orthorhombic nickel germanide (No. 62) was studied in MVS, where its theoretical band gap equals 0.00 eV.
Within GGA-PBEsol, CoPtCu (No. 12) is found to have a theoretical band gap of 0.00 eV.
Ca2MgBeSb2H2 (No. 156) (1 + 1 superlattice) was studied in TM (remark: doubtful: the cell may not be fully relaxed), where its theoretical band gap equals 1.09 eV.
Within vdW-DF-cx, V4PdIn (Cmmm) is found to have a theoretical band gap of 0.00 eV.
Within GGA-PBEsol, Cd2SeS (P3m1) (1 + 1 superlattice) is found to have a theoretical band gap of 0.66 eV.
Experiment gives Mg2PN3 (Cmc21) an optical gap of 5.0 eV (at an unstated temperature, by diffuse reflectance spectroscopy). Within r2SCAN meta-GGA, wurtzite-derived Mg2PN3 is found to have a theoretical band gap of 4.36 eV.
A sheet of Po2Bi2S (two layers, parallel, Po over Po) was studied in HSE12, where its theoretical band gap equals 0.98 eV.
ordered Sr0.5Ca0.5O (No. 166) (1 + 1 superlattice) was studied in DD-RSH-CAM, where its theoretical band gap equals 6.43 eV.
Hf2Sc4CuAu (Pmmm) (2 + 2 superlattice) was studied in GGA-PBEsol, where its theoretical band gap equals 0.00 eV.
Within LDA (VWN), K2ScInO4 (P-6m2) (2 + 2 superlattice) is found to have a theoretical band gap of 2.43 eV.
yttrium diselenide (YSe2) (No. 71) was studied in HSE06 hybrid DFT (remark: doubtful: the cell's symmetry or starting geometry may have kept it from a lower structure), where its theoretical band gap equals 0.00 eV.
In the lab, CuGaS2 (I-42d) shows a band gap of 2.33 eV. chalcopyrite copper gallium disulfide was studied in HSE06 hybrid DFT, where its theoretical band gap equals 2.19 eV.
Within vdW-DF2, Rh2BiSbS2 (No. 4) (2 + 2 superlattice) is found to have a theoretical band gap of 0.58 eV.
Within r2SCAN meta-GGA, Nb2S (No. 129) is found to have a theoretical band gap of 0.00 eV.
Within MN12-SX, Y3PSbAs (No. 123) (1 + 1 superlattice) is found to have a theoretical band gap of 0.00 eV.
ZrWSe4 (R3m) (1 + 1 superlattice) was studied in optB86b-vdW, where its theoretical band gap equals 0.00 eV.
Zr4FeCo (I422) was studied in MS0, where its theoretical band gap equals 0.00 eV.
delta-tungsten mononitride (No. 187) was studied in HSE06 hybrid DFT, where its theoretical band gap equals 0.00 eV.
Within revTPSS, TaNbNi3 (No. 99) (1 + 1 superlattice) is found to have a theoretical band gap of 0.00 eV.
ordered Zr0.5Ti0.5Se2 (No. 10) was studied in rev-vdW-DF2, where its theoretical band gap equals 0.00 eV.
LaYOs4 (No. 216) (1 + 1 superlattice) was studied in GGA-PBEsol, where its theoretical band gap equals 0.00 eV.
Zn2CrWN4 (No. 156) (1 + 1 superlattice) was studied in r²SCAN+rVV10, where its theoretical band gap equals 0.00 eV.
Measurements on CuGaO2 (delafossite) find an optical gap of 3.6 eV (direct absorption edge). Within GGA-PBEsol, 2H delafossite copper gallium oxide is found to have a theoretical band gap of 0.96 eV.
CaLaCu2Si2Ge2 (Cm) (2 + 2 superlattice) was studied in HSE06 hybrid DFT, where its theoretical band gap equals 0.00 eV.